DFT results

Task: estimate the r2SCAN result for a neutral interstitial Li atom (Li_{i}) in Al1 Ga2 In5 Sb8 in Amm2, #38 (32-atom cell, from the pure elements) (remark: doubtful).
Answer: formation energy -0.16 eV

Q: What does PBE give for the (100) surface plane of Ca1 Co2 P2 in I4/mmm, #139 (7.7 Å film)?
A: The γ_surf is 1.24 J/m².

Q: What does PBE give for a substitutional Ga impurity at the Sn site (Ga_{Sn}) (10-fold site) in Au1 Pt1 Sn4 in R-3m, #166 (1 in 16)?
A: The substitutional energy is -0.27 eV.

Task: estimate the PBEsol result for B4 W1 in Immm, #71 (under +1.5% of biaxial strain in the (001) plane).
Answer: length of lattice vector a 3.002 Å, b 5.026 Å and c-axis lattice parameter 5.753 Å

Q: What does PBE give for Al1 Ga2 O6 Sc1 in R3, #146?
A: The length of lattice vector a is 5.089 Å and the c-axis lattice parameter is 13.58 Å.

Q: What does PBE give for a neutral Cd monovacancy (V_{Cd}) (site 4 of 4) in Cd4 S3 Se3 Zn2 in P3m1, #156 (36-atom cell, from the pure elements)?
A: The formation energy is 3.81 eV.

Q: What does r2SCAN give for S3 Se1 Yb4 in Pm-3m, #221?
A: The v_t (polycrystal) is 2.536 km s⁻¹ and the θ_D from the mean sound velocity is 295.6 K.

Task: estimate the PBE result for Te at a substitutional site (Te_{As}) in a sheet of As (1 in 32) (remark: doubtful: the moment doesn't fit the electron count, so bands are partly filled on this k-mesh).
Answer: computed widest DOS gap near the Fermi level E_F 0.246 eV

Task: estimate the SCAN result for a neutral S vacancy in Hg4SeS3 in P-43m (32-atom cell).
Answer: computed widest DOS gap near the Fermi level E_F 0.591 eV and computed electronic gap between occupied and empty levels 0.591 eV

Q: What does PBEsol give for the (10-10) surface plane of Mn1 Se2 Zn1 in P-3m1, #164 (9.8 Å film)?
A: The magnetic moment per atom is 1.20 μB per atom.

Task: estimate the PBEsol+D3 result for the (11-20) surface plane of wurtzite MgSe (6.3 Å film) (remark: doubtful: it includes the strain energy of another functional's geometry).
Answer: γ_surf 0.64 J/m²

Q: What does PBEsol give for a neutral Al monovacancy (V_{Al}) (site 4 of 4) in Al4 P3 Sb1 in Cm, #8 (32-atom cell, from the pure elements)?
A: The formation energy is 4.26 eV.

Task: estimate the PBE+D3(BJ) result for a substitutional As impurity at the Se site (As_{Se}) (next to 3 W) in Mo1 Se4 W1 in P-6m2, #187 (1 in 16).
Answer: computed widest DOS gap near the Fermi level E_F 0.499 eV and computed electronic gap between occupied and empty levels 0.000 eV
As measured, Mo0.5W0.5Se2 (monolayer, P63/mmc) has an optical gap of 1.57 eV (monolayer, 300 K, photoluminescence).

Q: What does HSE06@PBE give for the (001) surface plane of Ca1 I2 in Pnnm, #58 (9.1 Å film)?
A: The computed bandgap energy is 4.79 eV.
Experiment gives bulk Ca1 I2 (P-3m1) a band gap of 6.0 eV.

Task: estimate the r2SCAN result for a neutral Si monovacancy (V_{Si}) (site 2 of 2) in Ge1 Pd6 Si2 in P3, #143 (27-atom cell, from the pure elements) (remark: doubtful: it includes the strain energy of another functional's geometry).
Answer: formation energy 2.44 eV

Q: What does PBE give for O4 Ta1 Ti1 in I-4m2, #119?
A: The V/N is 12.7 A^3/atom.

Q: What does PBEsol give for the (001) surface plane of diamond cubic Si (21.7 Å film, hydrogen-capped)?
A: The surface formation energy with respect to the bulk and H2 molecules is 0.494 J/m².

Task: estimate the HSE03 result for the (0001) surface plane of t-Te (10.0 Å film).
Answer: computed bandgap energy 0.00 eV
In the lab, bulk Te (P3121) shows a band gap of 0.34 eV (crystalline Te).

Task: estimate the rVV10 result for an atomically thin sheet of Mo1 Te4 W1 in C2/m, #12 (2 layers).
Answer: nearest-neighbor distance averaged over all atoms 2.765 Å, vertical distance between the top and bottom atoms 10.78 Å and mean interlayer spacing ⟨d⟩ 7.125 Å

Task: estimate the r2SCAN+rVV10 result for an atomically thin sheet of H1 Sn2.
Answer: electron affinity χ 4.10 eV

Q: What does r2SCAN give for a neutral Ti-on-Mo antisite defect (Ti_{Mo}) (site 1 of 3) in Mo7 N8 Ti1 in P3m1, #156 (32-atom cell, from the pure elements)?
A: The formation energy is -2.52 eV.

Task: estimate the HSE06@PBE result for the (010) surface plane of P4 Sr3 in Fdd2, #43 (8.6 Å film).
Answer: computed bandgap energy 1.69 eV

Task: estimate the PBEsol result for Ge substituting for P in β-Mg2P2O7 in C2/m (25% Ge).
Answer: net spin magnetisation per cell 1 Bohr magnetons and largest atomic spin magnetic moment 0.178 Bohr magnetons

Q: What does PET-MAD-S 1.6 (machine-learned potential) give for Cd2 I1 P1 in R3m, #160?
A: The V/N is 31.7 A^3/atom.